Formula	Space group	System	experiment	Theory	Mean atomic volume [Å3/atom]
TiCdPAs	R3m	biaxially strained by +1% in the (0001) plane	-	PBEsol	24.2
LaLuO3	P3m1	+1.5% uniaxial strain along [11-20]	-	PBE	15.0
HfN	P63/mmc	-	HfN (Fm-3m): volume = 11.53 Å³/atom (diffraction)	PBE	11.7
SrAl2TiO6 (strontium aluminum titanium oxide)	R32	-	-	PBEsol	10.0
3C-SiC	F-43m	biaxially strained by +2% in the (001) plane	unstrained SiC (F-43m): volume = 10.35 Å³/atom (diffraction)	PBEsol	10.6
TiMo3S8 (titanium molybdenum sulfide)	P-6m2	-	-	PBE+D3(BJ)	17.5
Y3Sc2InSb6 (yttrium scandium indium antimonide)	P3m1	-	-	PET-OMAD-S (machine-learned potential)	27.1
HfTa4C5 (hafnium tantalum carbide)	R-3m	biaxially strained by -1% in the (0001) plane	-	PET-OMAD-S (machine-learned potential)	11.0
Pb5SSeTe3	I4mm	uniaxial [001] strain of +0.8%	-	PBE	33.1
orthorhombic ScLaO3	-	biaxially strained by +2.4% in the (001) plane	unstrained ScLaO3 (Pnma): volume = 13.31 Å³/atom (diffraction)	PBE	13.9
TaNbN2	P-6m2	-	-	PBEsol	10.4
Fe2Co3Ni2 intermetallic	I4mm	uniaxial [110] strain of +2.4%	-	PET-OMat-S (machine-learned potential)	11.1
Ta4Co6RhCu	Cm	-	-	PBEsol	12.7
In3NP2	P3m1	-	-	PBEsol	21.8
FeSbS4	Cmmm	-	-	MACE-MPA-0 (machine-learned potential)	20.4
IrCoGeSi	Pmm2	-	-	PET-OMat-S (machine-learned potential)	13.4
Mn3Co3AsP2	P-6	-	-	PET-OMat-S (machine-learned potential)	11.8
ScInN2 (scandium indium nitride)	P-3m1	uniaxial [0001] strain of -1.2%	-	PET-MAD-S 1.6 (machine-learned potential)	11.8
hexagonal WO3	P6/mmm	-	volume = 14.99 Å³/atom (diffraction)	LDA	14.9
MoCoSi4 (molybdenum cobalt silicide)	R-3m	at 1.5 gigapascals	-	PBEsol	13.9
HfZrTi2O8 (hafnium zirconium titanium oxide)	Pmmm	biaxially strained by -1% in the (001) plane	-	PET-OMat-S (machine-learned potential)	11.7
GeSi4C5	P3m1	-	-	GFN1-xTB (tight binding)	11.5
HfSnS2Se2	Pm	-	-	PET-OMAD-S+D3(BJ) (machine-learned potential)	22.2
Hg	C2/m	-	Hg (P21/c): volume = 45.13 Å³/atom (diffraction)	MACE-MPA-0 (machine-learned potential)	30.1